Calculated properties

When HfGe3O8 (P2/m) is calculated with DFT (r2SCAN), the minimum optical phonon frequency ω_min at the Γ point (imaginary modes negative) is 113.9 cm-1, the lattice thermal conductivity (κxx + κyy + κzz)/3 at room temperature is 20.96 W/m-K and the directionally averaged lattice thermal conductivity at room temperature without isotope scattering is 21.39 W/m-K.
When BaTiO3 (P4mm) is measured, the band gap is 3.3 eV (n-type). We ran DD-RSH-CAM on rhombohedral BaTiO3 and found that its calculated band gap is 5.07 eV.
When monoclinic Na5LiO6 (#8) is calculated with MACE-MPA-0 (machine-learned potential), the ΔEf is -1.22 eV per atom.
We ran DFT (r2SCAN) on cubic Cu3AsSe4 (#215) (at 0.5 GPa) and found that its density of electronic states g(E) within roughly 0.2 eV on either side of the Fermi level is 0.360 states/eV per atom.
When Zn4SiGe3N8 (P1) is calculated with DFT (PBEsol), the incompressibility is 187 GPa.
When In5As4Sb (I-4m2) is calculated with GFN1-xTB (tight binding), the volume is 29.4 Å3/atom.
When Pb3SnS4 (R-3m) (+2.4% biaxial strain in the (0001) plane) is calculated with vdW-DF-cx, the volume is 25.9 Å3/atom.
We ran DFT (r2SCAN) on orthorhombic Rb3K3OTe2 (#42) and found that its mh* (harmonic average over directions) is 0.758 m₀, its maximum phonon frequency at Γ (simulation cell) is 325.4 cm-1 and its ΔH_mix relative to Rb6OTe2 (Fm-3m) and K6OTe2 (Fm-3m) is 4.180 meV atom⁻¹.
When monoclinic WTlOBr4 (#12) (-0.8% biaxial strain in the (100) plane) is calculated with optB88-vdW, the density of electronic states g(E) within roughly 0.2 eV on either side of the Fermi level is 0.878 states/eV per atom.
We ran PET-OMat-S (machine-learned potential) on NiAl4Ga (P4/mmm) and found that its minimum optical phonon frequency ω_min at the Γ point (imaginary modes negative) is 131.5 cm-1.
We ran DFT (PBEsol) on monoclinic Cu2AgZn (#6) and found that its incompressibility is 138 GPa.
We ran hybrid DFT (HSE06) on Pb2HfTiO6 (Imm2) (at 12 GPa) and found that its minimum optical phonon frequency ω_min at the Γ point (imaginary modes negative) is 41.68 cm-1.
When AuF2 (Cmce) (+2% uniaxial strain along [001], other dimensions held) is calculated with rVV10 (remark: without LO-TO splitting), the ω_max(Γ) is 449 cm-1.
Experiment gives CuAlS2 (I-42d) a band gap of 3.49 eV (300 K, optical). We ran hybrid DFT (HSE06) on chalcopyrite CuAlS2 (#122) and found that its calculated Eg^dir is 3.175 eV.
We ran HSE12 on trigonal Mn3HgSe2Te2 (#156) (remark: not the ground state) and found that its calculated band gap is 1.31 eV.
We ran hybrid DFT (HSE06) on rhombohedral AlBNAs (#160) (-2% biaxial strain in the (11-20) plane) and found that its calculated Eg^dir is 1.575 eV.